crystal; space group; case; theory; remark; result; measured
wurtzite BeO; P63mc; -; r²SCAN+rVV10; the highest polar mode's; ν_TO(Γ) 742 cm-1; zone-centre TO phonon 722 cm⁻¹ (wurtzite, E1, Raman spectroscopy)
Cu2MnAl Heusler alloy; Fm-3m; -; DFT (PBE); -; lattice parameter a 5.935 Å; a = 5.937 Å (L2_1 Heusler)
antifluorite Be₂C; -; -; r²SCAN+D3; -; "elastic stiffness c33 621 GPa; elastic stiffness c44 223 GPa; elastic stiffness c66 223 GPa"; -
Ta₃N₅; Cmcm, No. 63; on the r2SCAN structure; GLLB-SC; -; theoretical band gap 2.6 eV; -
BaMn₂P₂; I4/mmm, No. 139; -; r²SCAN0; -; enthalpy of formation -1.1 eV per atom; -
9R-BaRuO3; R-3m; -; DFT (PBEsol); the same as without the splitting, since it is a metal in PBEsol; maximum Gamma-point phonon wavenumber with the LO-TO correction 672 cm-1; -
face-centered cubic Ni; -; -; r²SCAN+D4; -; "rigidity modulus μ of the isotropic aggregate 112 GPa; isotropic modulus of elasticity E 287 GPa; effective isotropic Poisson ratio 0.288; elastic stiffness c11 319 GPa; elastic stiffness c12 179 GPa; elastic stiffness c13 179 GPa"; shear modulus 76 GPa (electroformed), Young's modulus 206 GPa (fcc), Poisson's ratio 0.31 (polycrystal, 295 K), C11 247 GPa (fcc, 300 K), C12 147 GPa (cubic, single crystal, 298 K)
EuOs₄Sb₁₂; Im3̄, No. 204; -; LAK; -; lattice parameter a 9.525 Å; a = 9.325 Å (single crystal, 296 K, single-crystal X-ray diffraction)
wolframite-type MgWO₄; -; -; SCAN; -; volume 11 A^3/atom; volume 11.00 Å³/atom (diffraction)
Ba4Ge3S9Cl2; P63; -; HSE06+D3; -; "lattice parameter a 9.679 Å; unit-cell parameter c 11.922 Å"; a = 9.82, c = 12.054 Å (hexagonal)
CaI2; P-3m1; on the r2SCAN+rVV10 structure; HSE06 hybrid DFT; -; theoretical direct band gap 5.21 eV; -
KSbSe2; P-1; -; SCAN; -; "lattice parameter a 6.494 Å; b-axis lattice constant 6.477 Å; unit-cell parameter c 12.499 Å; lattice angle α 98.61 degrees; angle between the a and c axes 99.08 degrees; lattice angle γ 102.68 degrees"; -
rhombohedral Bi; -; -; r²SCANh, Reuss's bound, as under hydrostatic pressure; -; bulk modulus B 24 GPa; bulk modulus 33 GPa (298 K)
Eu₃S₄; I4̄3d, No. 220; -; HSE06+D3; -; volume 21 A^3/atom; volume 22.14 Å³/atom (diffraction)
Cr₂O₃; R3̄c, No. 167; -; r²SCAN+D3; -; theoretical band gap 2.6 eV; band gap 3.5 eV (eskolaite)
La5Si3; I4/mcm; -; PBE+D3; -; La spin magnetic moment m_s 0.00 μ_B; -
rock-salt LiCl; Fm3̄m, No. 225; -; r²SCAN+D4; -; "elastic stiffness c33 63.8 GPa; elastic stiffness c44 28.0 GPa; elastic stiffness c66 28.0 GPa"; C44 24.95 GPa (B1, single crystal, 298 K, adiabatic)
thortveitite-type Mn₂P₂O₇; -; -; r²SCANh; -; theoretical direct band gap 4.87 eV; -
cubic SrF₂; -; -; SCAN; without LO-TO splitting; top zone-centre optical mode 300 cm-1; highest zone-centre phonon 383 cm⁻¹ (fluorite, 300 K)
ferberite (FeWO₄); P2/c, No. 13; -; DFT (PBEsol); -; "lattice parameter a 4.646 Å; b-axis lattice constant 5.647 Å; unit-cell parameter c 4.918 Å; angle between the a and c axes 89.33 degrees"; a = 4.742, b = 5.716, c = 4.971 Å (single crystal, 300 K, single-crystal XRD, on the paper's own axes)
MnP-type IrSi; Pnma, No. 62; -; optB88-vdW; -; theoretical band gap 0.0 eV; -
Li₂B₄O₇; I4₁cd, No. 110; -; BLYP; of the electrons alone, at long wavelengths; "n 1.57; optical birefringence 0.0535"; refractive index 1.5367 (single crystal, at 1529.58 nm, along c, 298 K), size of the birefringence 0.055 (at 1014 nm)
Ga₂Sn₂S₅; Pna2₁, No. 33; -; SCAN; -; enthalpy of formation -0.7 eV per atom; -
Ba₂NiWO₆; Fm3̄m, No. 225; -; optB88-vdW; -; enthalpy of formation -2.6 eV per atom; -
Cr; Im-3m; -; revPBE; -; "elastic stiffness c33 386 GPa; elastic stiffness c44 94.7 GPa; elastic stiffness c66 94.7 GPa"; C44 100 GPa (bcc, single crystal, 300 K, adiabatic)
Ni₂SiO₄; Fd3̄m, No. 227; -; vdW-DF-cx; -; "rigidity modulus μ of the isotropic aggregate 90.5 GPa; isotropic modulus of elasticity E 238 GPa; effective isotropic Poisson ratio 0.317; elastic stiffness c11 351 GPa; elastic stiffness c12 150 GPa; elastic stiffness c13 150 GPa"; "shear modulus 106 GPa (spinel, single crystal, 298 K), C11 366 GPa (spinel, single crystal, 298 K), C12 155 GPa (spinel, single crystal, 298 K); Ni2SiO4 (olivine, Pnma): Poisson's ratio 0.29 (single crystal, 298 K, Hill average of single-crystal constants, Brillouin scattering)"
zinc-blende GaP; -; -; HSE06 hybrid DFT; -; theoretical band gap 2.3 eV; band gap 2.26 eV (300 K)
grossite (CaAl₄O₇); -; -; vdW-DF-cx; -; theoretical direct band gap 4.17 eV; -
BaMnO₃; P6₃mc, No. 186; -; r²SCAN+D4; in its own antiferromagnetic order; net magnetization 0.0 μ_B/atom; -
livingstonite (HgSb₄S₈); -; -; HSE06 hybrid DFT; -; enthalpy of formation -0.2 eV per atom; -
TlTiO(PO4); Pna21; -; DFT (PBE); -; theoretical band gap 2.8 eV; -
CaMn₂O₄ marokite; -; -; PBE+D3; in its own antiferromagnetic order; net magnetization 0.0 μ_B/atom; -